First-principles data

With PET-OMAD-S (machine-learned potential), we obtain for AlZrCN (No. 123) (-0.75% biaxial strain parallel to (001)) (remark: without LO-TO splitting) a top optical phonon of 584 cm-1.

Calculations on BiNbO4 (P-4m2) with MACE-MPA-0 (machine-learned potential) (remark: without LO-TO splitting) yield a top optical phonon of 589 cm-1. Experiment gives BiNbO4 (Pnna) a highest zone-centre phonon of 894 cm⁻¹ (powder, Raman scattering at room temperature).

Calculations on In2AlN2As (P3m1) with DFT (PBEsol) (remark: without LO-TO splitting) yield a top optical phonon of 596 cm-1.

With rigid-ion Morse (force field), we obtain for ordered Sn0.5Ge0.5O2 (No. 119) (+2.4% uniaxial deformation along [001]) (remark: without LO-TO splitting) a top optical phonon of 841 cm-1.

With DFT (PBEsol), we obtain for AlBNSb (No. 25) (remark: without LO-TO splitting) a top optical phonon of 890 cm-1.

With DFT-LDA, we obtain for LiBS2 (P3m1) (+1% uniaxial strain along [0001]) (remark: without LO-TO splitting) a top optical phonon of 932 cm-1.

With PET-MAD-S 1.6 (machine-learned potential), we obtain for ordered GaAs0.5Sb0.5 (No. 156) (in the Al2AsSb lattice) (remark: without LO-TO splitting) a top optical phonon of 249 cm-1.

Calculations on D019 Ti3Al (-1.5% biaxial strain parallel to (0001)) with DFT (PBEsol) (remark: without LO-TO splitting) yield a top optical phonon of 340 cm-1.

With PET-MAD-S 1.6+D3(BJ) (machine-learned potential), we obtain for Sb4S3Se3 (Pm) (remark: without LO-TO splitting) a top optical phonon of 315 cm-1.

With PET-MAD-S 1.6 (machine-learned potential), we obtain for TcO3 (No. 221) (remark: without LO-TO splitting) a top optical phonon of 633 cm-1.

Calculations on a nanosheet of TaSTe with SevenNet-0 (machine-learned potential) (remark: without LO-TO splitting) yield a top optical phonon of 259 cm-1.

With PET-OMat-S (machine-learned potential), we obtain for a sheet of CdBr2 (+1.5% biaxial strain in its plane) (remark: without LO-TO splitting) a top optical phonon of 161 cm-1.

Calculations on PbCd3Se4 (No. 8) with PET-OMat-S+D3(BJ) (machine-learned potential) (remark: without LO-TO splitting) yield a top optical phonon of 194 cm-1.

With DFT (PBE), we obtain for NiCu2 (No. 139) (remark: without LO-TO splitting) a top optical phonon of 242 cm-1.

Calculations on NaAl2P (No. 180) with PET-OMat-S (machine-learned potential) (remark: doubtful: it relaxed to a cell whose proportions differ from the given one's by over 8%; without LO-TO splitting) yield a top optical phonon of 396 cm-1.

With DFT (PBE), we obtain for MgTiAgTl (F-43m) (on the lattice of MgHfAgTl) (remark: without LO-TO splitting) a top optical phonon of 185 cm-1.

Calculations on IrNiGe2 (No. 31) with PET-OMat-S (machine-learned potential) (remark: without LO-TO splitting) yield a top optical phonon of 272 cm-1.

Calculations on ordered Ge0.75Si0.25 (No. 160) (-2.25% equibiaxial strain in (0001), other strain components zero) with DFT-LDA (remark: without LO-TO splitting) yield a top optical phonon of 424 cm-1.

Calculations on rock-salt ZrS (No. 225) with DFT (PBEsol) (remark: without LO-TO splitting) yield a top optical phonon of 263 cm-1.

With MACE-MPA-0 (machine-learned potential), we obtain for In2GaP3 (No. 44) (under +2.25% shear between [010] and [001]) (remark: without LO-TO splitting) a top optical phonon of 333 cm-1.

With PET-OMat-S (machine-learned potential), we obtain for WNbCo6 (No. 123) (remark: without LO-TO splitting) a top optical phonon of 252 cm-1.

Calculations on HfTiCN (No. 156) with PET-MAD-S 1.6 (machine-learned potential) (remark: without LO-TO splitting) yield a top optical phonon of 727 cm-1.

Calculations on Zr2V2WRe (No. 12) with PET-OMAD-S (machine-learned potential) (remark: without LO-TO splitting) yield a top optical phonon of 326 cm-1.

With SevenNet-l3i5 (machine-learned potential), we obtain for Sr2CaRu3O9 (P4/mmm) (remark: without LO-TO splitting) a top optical phonon of 643 cm-1.

With optB86b-vdW, we obtain for δ-HfN (remark: without LO-TO splitting) a top optical phonon of 503 cm-1.

With rev-vdW-DF2, we obtain for WSnTe4 (P-6m2) (remark: without LO-TO splitting) a top optical phonon of 229 cm-1.

With GFN1-xTB (tight binding), we obtain for In2Al5P7 (I-4m2) (remark: without LO-TO splitting) a top optical phonon of 397 cm-1.

With PET-OMAD-S (machine-learned potential), we obtain for LiBe2Ge2 (P4/nmm) (remark: without LO-TO splitting) a top optical phonon of 629 cm-1.

With DFT (PBE), we obtain for FeTeS (Pmn21) (+2.25% shear strain between [001] and [100]) (remark: without LO-TO splitting) a top optical phonon of 337 cm-1.

With PET-OMAD-S (machine-learned potential), we obtain for PtS (P42/mmc) (+3.6% shear strain between [110] and [001]) (remark: without LO-TO splitting) a top optical phonon of 459 cm-1.

With PET-MAD-S 1.6 (machine-learned potential), we obtain for Ge9C (No. 8) (remark: without LO-TO splitting) a top optical phonon of 602 cm-1.

Calculations on AgPO3 (No. 227) with PET-MAD-S 1.6+D3(BJ) (machine-learned potential) (remark: without LO-TO splitting) yield a top optical phonon of 852 cm-1.